DFT results

trigonal Mg2K2Si2O7 (P-31m), at 1.5 GPa
functional: HSE06
lowest optical phonon at the zone centre (negative if imaginary): 133.7 cm⁻¹

hexagonal InHf4LiC2 (P-6m2)
functional: HISS
computed band gap: 0.00 eV

rhombohedral Sn2SrN2 (R-3m)
functional: r2SCAN+D3(BJ)
hole mass (harmonic mean over directions): 0.354 m_e

orthorhombic ErYC4 (Cmmm), on the lattice of LaYC4
functional: HSE06
computed band gap: 0.00 eV

tetragonal SrC2, -3% biaxial strain in the (001) plane
functional: HSE06
volume: 18.1 Å³ per atom
experimental value: unstrained SrC2 (I4/mmm): volume 19.09 Å³/atom (diffraction)

tetragonal SnCaTe2 (P4/mmm)
functional: SCAN
remark: doubtful: the gap is so narrow that the bands may be inverted
hole mass (harmonic mean over directions): 0.032 m_e

rhombohedral GaNiMgSr (R3m)
functional: r2SCAN-L
volume: 23.1 Å³ per atom

Ir3Rh (Pm-3m)
functional: PET-OMat-S (machine-learned potential)
volume: 14.4 Å³ per atom